NiPdFeMn in Pmmm, orthorhombic by WC → magnetic moment per atom 0.00 μB/atom
CrCuSrS$_{3}$ in P2$_{1}$/m, monoclinic, magnetic ordering: 90° spiral by DFT (LDA) → magnetic moment per atom 0.00 μB/atom
tetragonal PrCuAl₃ in I4mm, lattice fixed to that of PrAgAl₃ by DFT (PBEsol) → magnetic moment per atom 0.44 μB/atom
PtCoMnNb in Pmmm, orthorhombic by DFT (r2SCAN) → magnetic moment per atom 0.72 μB/atom
Mn$_{3}$N$_{2}$ in I4/mmm, tetragonal, +2% biaxial strain parallel to (001) by hybrid DFT (HSE06) (remark: not the ground state) → magnetic moment per atom 1.92 μB/atom
MnIn$_{3}$Mg$_{2}$S$_{8}$ in R$\bar{3}$m, rhombohedral by MS2 → magnetic moment per atom 0.29 μB/atom
NbCrPt14 in P-1 by r2SCAN+rVV10 → magnetic moment per atom 0.15 μB/atom
AuCoBa$_{2}$ in R3m, rhombohedral, lattice parameters set to Ba$_{2}$IrAu values by DFT (LDA) → magnetic moment per atom 0.28 μB/atom
NaLi2CrO4 in I-42m, at 5 GPa by hybrid DFT (HSE06) → magnetic moment per atom 0.12 μB/atom
AlMn$_{3}$V$_{2}$ in P4/mmm, tetragonal by r2SCAN+SOC (remark: doubtful) → magnetic moment per atom 0.73 μB/atom
cubic BaFeO3 in Pm-3m, +2.4% uniaxial strain along [001], other dimensions held by TM → magnetic moment per atom 0.71 μB/atom [experimental value: unstrained BaFeO3 (cubic perovskite, Pm-3m): saturation moment per atom = 0.7 μB (powder, in a saturating field, magnetisation)]
TcMnF$_{6}$ in Fm$\bar{3}$m, cubic, opposite spins on successive (001) layers by TASK → magnetic moment per atom 0.00 μB/atom